First-principles data

When NiAu2 (I4/mmm, #139) is calculated with DFT-PBEsol, the elastic stiffness constant C13 is 178.7 GPa, the elastic stiffness constant C33 is 193.8 GPa, the elastic stiffness constant C44 is 73.68 GPa, the polycrystalline Poisson's ratio ν (Hill average) is 0.407, the polycrystalline P-wave velocity is 3.731 km s⁻¹ and the speed of sound (shear waves, polycrystal) is 1.474 km s⁻¹. We ran hybrid DFT (HSE06) on the (10-10) surface of ScRuIn (P-62m) (4.4 Å film) and found that its calculated Eg is 0.00 eV. When V(Pd) (q = 0) in MoPd12 (Im-3, #204) (26-atom simulation cell) is calculated with DFT-PBEsol, the density of electronic states g(E) within roughly 0.4 eV on either side of the Fermi level is 1.161 states/eV per atom. When GaAl4As2Sb3 (Cm, #8) is calculated with DFT-PBEsol, the lowest zone-center optical phonon frequency (negative if imaginary) is 50.57 cm-1. When Mg(Rh) (q = 0) in Mg2RhIn3 (Pmma, #51) (24-atom simulation cell) is calculated with DFT (r2SCAN), the density of electronic states g(E) within roughly 0.4 eV on either side of the Fermi level is 0.284 states/eV per atom. We ran OFR2 on C15 ZrMo2 (Fd-3m, #227) and found that its density of electronic states g(E) within roughly 0.4 eV on either side of the Fermi level is 0.625 states/eV per atom. We ran DFT-PBEsol on Ti3FeIr2 (P4/mmm, #123) and found that its elastic stiffness constant C33 is 342.0 GPa, its elastic stiffness constant C44 is 78.33 GPa, its polycrystalline Poisson's ratio ν (Hill average) is 0.329, its polycrystalline P-wave velocity is 5.515 km s⁻¹, its speed of sound (shear waves, polycrystal) is 2.785 km s⁻¹ and its Debye temperature derived from elastic moduli is 386.8 K. When a (010) slab of AgSn5 (Cmmm, #65) (22.0 Å slab) is calculated with DFT-PBEsol, the vacuum work function is 4.16 eV. When Rh(Si) (4-fold site) in cubic Si3N4 (16.7% Rh doping) is calculated with DFT (LDA), the calculated largest energy gap near the Fermi level is 1.929 eV and the calculated gap between the highest occupied and lowest unoccupied levels is 0.000 eV. In the lab, undoped Si3N4 (γ, spinel, Fd-3m) shows a band gap of 5.05 eV (direct). When a (11-20)-oriented slab of RbPdF6 (≈8-Å-thick layer, indices in the ordered crystal's lattice basis) is calculated with hybrid DFT (HSE06), the vacuum work function is 10.06 eV. We ran optB88-vdW on the (101) surface of SrRuGa (P4/nmm) (11.3 Å film) (remark: doubtful: it includes the strain energy of another functional's geometry) and found that its γ_surf is 1.08 J m-2. When Ti(V) (site 4 of 4) in V15Rh (Pm-3m, #221) (1-in-30 replacement) is calculated with hybrid DFT (HSE06) (remark: doubtful: the cells may differ in a second way, such as a distortion that only some of them made, so their differences needn't come from the stated change), the substitutional energy is 0.18 eV. When the (001) surface of Ti5NbRu6 (Immm) (19.5 Å film) is calculated with DFT-PBEsol, the vacuum work function is 4.55 eV. When Fe(Pt) in TaPt (Pmma, #51) (1-in-16 replacement) is calculated with DFT-PBEsol, the substitutional energy is 1.36 eV. When Tl(At) (q = 0) in TlAt (Fm-3m, #225) (32-atom simulation cell) is calculated with DFT (r2SCAN), the M_tot per cell is 2 μ_B. We ran DFT-PBEsol on monoclinic Gd2O3 (C2/m, #12) and found that its unit cell dimension a is 13.99 Å, its b-axis lattice constant is 3.541 Å and its unit-cell edge length c is 8.689 Å. Measurements on it find a = 14.07, b = 3.57, c = 8.75 Å (monoclinic, powder XRD, on the paper's own axes).